DFT results

PBEsol+D3 gives Mg6SnS8 (Fm-3m) (remark: doubtful: it includes the strain energy of another functional's geometry) a formation enthalpy of -1.42 eV atom⁻¹. GGA-PBEsol gives Zr2PtRuSi2 (Pmn21) a DOS near EF (about ±0.4 eV) of 0.567 states/eV per atom, a shear modulus (VRH average) of 105.9 GPa, a Hill Young's modulus EH of 270.2 GPa, a Hill-averaged Poisson ratio of 0.276, a polycrystalline longitudinal sound velocity of 6.066 km s⁻¹ and a polycrystalline transverse sound velocity of 3.373 km s⁻¹. PBEsol+D3(BJ) gives wurtz-stannite Ag2CdSiS4 (under +3.6% shear between [010] and [100]) a calculated band gap of 1.29 eV. In the lab, unstrained Ag2CdSiS4 (Pmn21) shows a band gap of 2.56 eV (powder, diffuse reflectance). r²SCAN predicts that NaZnAsO4 (sodium zinc arsenate) (I-4) (uniaxially strained by +2% along [100]) has a min. optical phonon freq. at Γ (imag. as negative) of 103.3 1/cm, an average high-frequency dielectric constant of 2.765 and a n_avg (long-wavelength limit, mean over directions) of 1.663. GGA-PBEsol predicts that CsRb2Cl3 (P-3m1) has a B0 of 16 GPa. PET-OMat-S (machine-learned potential) predicts that Pt5Sn (P-62m) has a single-crystal elastic constant C44 of 30.51 GPa, a Hill-averaged Poisson ratio of 0.425, a polycrystalline longitudinal sound velocity of 3.627 km s⁻¹, a polycrystalline transverse sound velocity of 1.311 km s⁻¹ and a ΘD (elastic) of 174.5 K. GGA-PBEsol predicts that inverse spinel magnesium orthostannate (Imma) has a volume per atom of 11.6 Å³/atom. PET-MAD-S 1.6 (machine-learned potential) gives SnCd6S3Te4 (Imm2) a min. optical phonon freq. at Γ (imag. as negative) of 25.46 1/cm. GGA-PBEsol gives ZrGa2In (P4/mmm) a volume per atom of 18.5 Å³/atom. MACE-MPA-0 (machine-learned potential) predicts that TiHf3 (P4/mmm) has a formation enthalpy of 0.15 eV atom⁻¹. rev-vdW-DF2 predicts that La4GaPS2 (P2/m) has a DOS near EF (about ±0.2 eV) of 0.437 states/eV per atom. LAK predicts that K2AgAuTe2 (P-6m2) has a formation enthalpy of -0.80 eV atom⁻¹. GGA-PBEsol gives Ag2ZnSnS4 (AZTS) (I-4) (under 4 GPa) a min. optical phonon freq. at Γ (imag. as negative) of 10.76 1/cm. HSE06+BSE gives La2O2BrI (P4mm) a RI at 589 nm (incl. excitons) of 2.183. r²SCAN+rVV10 gives Ca2LaO2 (R-3m) a formation enthalpy of -2.44 eV atom⁻¹. GGA-PBEsol predicts that AgAl (P2/m) has a room-temperature resistivity of 8.9 micro-ohm cm.